According to MACE-MPA-0 (machine-learned potential), Si5C3Ge2 (R3m) has a ΔH_f of 0.38 eV atom⁻¹. According to GGA-PBE, Sc3GaC (Pm-3m) has a bulk modulus B_0 of 102 GPa. According to GGA-PBEsol, MnFePd3Ni3 (P-4m2) (under biaxial strain of -2.4% in the (100) plane) has a cell volume per atom of 12.3 Å³/atom. At the rev-vdW-DF2 level, InBP2 (R3m) shows an electronic density of states near the Fermi level (within about 0.2 eV) of 0.080 states/eV per atom. According to GGA-PBE, Ga2Al2PAs3 (Cm) has a cell volume per atom of 22.9 Å³/atom. According to GGA-PBE, NaCl-type rubidium bromide (+3% equibiaxial strain in (110), other strain components zero) has a directional harmonic mean hole mass ⟨1/m_h*⟩⁻¹ of 1.772 m0, an E(ε) − E(0) of 5.875 meV per atom and a mean in-plane normal stress in the tension-positive convention of 0.711 GPa. In experiments on WP (Pnma), the volume is 14.39 Å³/atom (diffraction). At the GGA-PBEsol level, tungsten phosphide (P6_3mc) shows a cell volume per atom of 15.9 Å³/atom. At the GGA-PBEsol level, Fe5Co2 (Fmmm) (under biaxial strain of +2.4% in the (001) plane) shows a lattice constant a of 2.856 Å, a lattice parameter b of 4.056 Å, a unit-cell parameter c of 27.24 Å, a D_calc of 8.360 g cm⁻³, an average nearest-neighbor distance of 2.406 Å and a shortest Fe–X distance (X in the first shell) of 2.401 Å.